Simulation summary

DFT (PBE) gives MnNi (P-6m2, No. 187) (remark: doubtful) a density of 8.787 g/cm³, an average nearest-neighbor distance of 2.470 Å, a lattice parameter along the a axis of 2.470 Å, a lattice constant c of 4.065 Å and an average Mn-site bond length (12 nearest neighbors) of 2.476 Å.
PET-MAD-S 1.6 (machine-learned potential) gives ordered ZnSe₀.₈Te₀.₂ (I-4m2, No. 119) a V/N of 23.8 A^3/atom.
r²SCAN+rVV10 gives Co6Pd (C2/m) a D(E) averaged from about 0.2 eV below to about 0.2 eV above E_F of 0.818 states/eV per atom, a spin polarization around the Fermi energy of -67.75 % and a largest on-site spin moment of 1.954 Bohr magnetons.
HSE06 hybrid DFT predicts that CrPS₃ (C2/m, No. 12) has a calculated bandgap of 0.00 eV.
DFT (PBEsol) predicts that Ta₂LiCsO₆ (P4/mmm, No. 123) (using the RbLiTa₂O₆ cell parameters) (remark: without LO-TO splitting) has a maximum zone-center phonon frequency (no LO-TO splitting) of 889 cm-1.
DFT (PBEsol) predicts that rutile ferrous fluoride (P4₂/mnm, No. 136) has a largest on-site spin moment of 3.440 Bohr magnetons. Experimentally, it has an ordered moment of 4.05 μB (for Fe, at a low temperature).
WC predicts that Ti₂CaBaO₆ (P4mm, No. 99) has a calculated bandgap of 1.56 eV.
DFT (PBE) gives AuCoFe₂ (P4/mmm, No. 123) ((110) plane strained biaxially by -3%) (remark: doubtful) a lattice constant c of 5.450 Å.
PET-MAD-S 1.6 (machine-learned potential) predicts that ordered GaAs₀.₇₅P₀.₂₅ (Cm, No. 8) ((001) plane strained biaxially by -1%) has an elastic strain energy of 1.947 meV per atom and an average in-plane stress (tensile positive) of -1.394 GPa.
DFT (PBE) predicts that Li₄TiO₄ (lithium orthotitanate) (Cmcm, No. 63) has a V/N of 10.2 A^3/atom.
DFT (PBE) predicts that ZnSn₃SeTe₃ (R3m, No. 160) has a density of 4.638 g/cm³, an average nearest-neighbor distance of 2.835 Å, a lattice parameter along the a axis of 4.286 Å, a lattice constant c of 59.64 Å and an average Sn-site bond length (4 nearest neighbors) of 3.172 Å.
DFT (PBEsol) gives In6P3As2Sb (P-4m2) (+4.5% shear strain between [100] and [001]) an elastic strain energy of 6.069 meV per atom and a shear stress of 1.565 GPa.